[LDA] Ru-Co compound RuCo in Pm-3m: mean atomic volume = 12 A^3/atom
[PET-MAD-S 1.6 (machine-learned potential)] anti-NiAs-type NbN: mean atomic volume = 11 A^3/atom [observed: volume = 10.55 Å³/atom (diffraction)]
[SevenNet-0 (machine-learned potential)] PbMgS2 in R3m, at 2 GPa: mean atomic volume = 27 A^3/atom
[PBEsol] sodium indium sulfide NaInS2 in I-42d: mean atomic volume = 26 A^3/atom [observed: NaInS2 (R-3m): volume = 20.76 Å³/atom (diffraction)]
[Stillinger-Weber (force field)] 4H-ZnS, initial symmetry P63mc: mean atomic volume = 20 A^3/atom [observed: volume = 19.81 Å³/atom (4-layer polytype, diffraction)]
[optB88-vdW] cadmium zinc scandium oxide CdZnSc4O8 in F-43m: mean atomic volume = 13 A^3/atom
[PET-OMAD-S+D3(BJ) (machine-learned potential)] AlCuCl2Br2 in Cm: mean atomic volume = 21 A^3/atom
[PBEsol] Ta-Nb-Ru compound Ta3NbRu4 in I4/mmm: mean atomic volume = 16 A^3/atom
[LDA] Ca5OS4 in I4/mmm: mean atomic volume = 20 A^3/atom
[PET-MAD-S 1.6 (machine-learned potential)] orthorhombic IrSi: mean atomic volume = 14 A^3/atom [observed: volume = 13.99 Å³/atom (diffraction)]
[MEAM (force field)] MnCoNi6 in Pmm2, +2% uniaxial strain along [010]: mean atomic volume = 11 A^3/atom
[SevenNet-0 (machine-learned potential)] Mg3CdGe4O8 in Pm: mean atomic volume = 15 A^3/atom
[PBE] scandium indium nitride Sc3InN4 in Cmmm, (001) plane strained biaxially by -1.2%: mean atomic volume = 12 A^3/atom
[MACE-MPA-0 (machine-learned potential)] δ-WN: mean atomic volume = 10 A^3/atom [observed: volume = 10.23 Å³/atom (diffraction)]
[PBE+D3(BJ)] SnSSe in P63mc: mean atomic volume = 24 A^3/atom
[PET-OMat-S (machine-learned potential)] wurtzite AlSb, (11-20) plane strained biaxially by -0.5%: mean atomic volume = 30 A^3/atom [observed: unstrained AlSb (F-43m): volume = 28.86 Å³/atom (diffraction)]
[PET-OMAD-S (machine-learned potential)] Ag-In compound AgIn in Pm-3m: mean atomic volume = 20 A^3/atom
[MACE-MPA-0 (machine-learned potential)] vanadium oxide VO2 in I4/mmm, (100) plane strained biaxially by +1%: mean atomic volume = 25 A^3/atom [observed: unstrained VO2 (P21/c): volume = 9.84 Å³/atom (diffraction)]
[LDA] VTi2CN2 in C2/m, (100) plane strained biaxially by -1.5%: mean atomic volume = 9 A^3/atom
[PET-OMat-S (machine-learned potential)] CdS in P63mc: mean atomic volume = 26 A^3/atom [observed: CdS (F-43m): volume = 24.81 Å³/atom (diffraction)]
[PET-OMat-S (machine-learned potential)] lithium palladium iron oxide LiPd2FeO4 in C2/m, (010) plane strained biaxially by +1%: mean atomic volume = 11 A^3/atom
[LAK] iridium nickel silicide Ir3Ni2Si10 in I4/mmm: mean atomic volume = 14 A^3/atom
[PET-OMat-S+D3(BJ) (machine-learned potential)] indium gallium telluride InGaTe2 in P-6m2: mean atomic volume = 32 A^3/atom
[PET-OMat-S (machine-learned potential)] Si2GeC in Cm, under 16 GPa: mean atomic volume = 14 A^3/atom